Computed values

RbBrF₂ (R-3m, #166), on the lattice of KBrF2; DFT-PBEsol (remark: doubtful: a control may not isolate what it is meant to, or may not be quite as described); theoretical VBM–CBM gap 2.68 eV
CoW (Pm-3m), on the lattice of CoFe; DFT-HSE06; total magnetic moment per atom 1.14 μB per atom
LiN3 (C2/m); DFT-HSE06; theoretical minimum direct energy gap 5.192 eV
tetragonal ZnP₂, +2% biaxial strain in the (001) plane; PET-OMat-S (machine-learned potential); total energy per atom referenced to zero strain 6.439 meV per atom; mean biaxial stress (tension positive) 2.499 GPa
AgFeI₄ (I-4, #82); DFT-PBEsol (remark: not the ground state); ΔEf -0.35 eV per atom
Ni2GaAl (P4/mmm); WC; N(E) within ~0.2 eV of EF 0.407 states/eV per atom; average Fermi velocity 6.967 10⁵ m/s
galena (PbS), -0.5% uniaxial strain along [110]; DFT (LDA); volume 25.0 Å3/atom [lab value: unstrained PbS (Fm-3m): volume = 25.86 Å³/atom (120 K, diffraction)]
WNi₂Au (P4/mmm, #123); DFT-r2SCAN; crystallographic density Dx 15.29 g/cm3; avg. NN distance rNN 2.623 Å; lattice parameter a 2.711 Å; cell length c 7.360 Å; ⟨d⟩ from the Au site to its 12 NNs 2.718 Å